[DFT-PBE] CsCl-type ruthenium monosilicide [Pm-3m]: volume = 12.7 Å³ per atom
[DFT-PBE] lithium indium telluride [P3m1], (0001) in-plane biaxial strain of +1.5%: volume = 35.1 Å³ per atom
[DFT-PBEsol] GaIn₂P₃ [I-4m2]: volume = 23.9 Å³ per atom
[PET-OMat-S (machine-learned potential)] W₂Mo [Fmmm], uniaxial strain ∥ [100]: +3%: volume = 16.3 Å³ per atom
[SevenNet-0 (machine-learned potential)] NiMn₂Se₄ [Fd-3m], uniaxial strain ∥ [001]: +1.5%: volume = 18.1 Å³ per atom
[DFT (LDA)] tantalum arsenide [P-6m2]: volume = 16.7 Å³ per atom
[PET-MAD-S 1.6 (machine-learned potential)] InSn₄ [Ccce]: volume = 28.6 Å³ per atom
[DFT-PBEsol] LaGa₂ [P6/mmm]: volume = 23.0 Å³ per atom [expt.: volume 23.79 Å³/atom (diffraction)]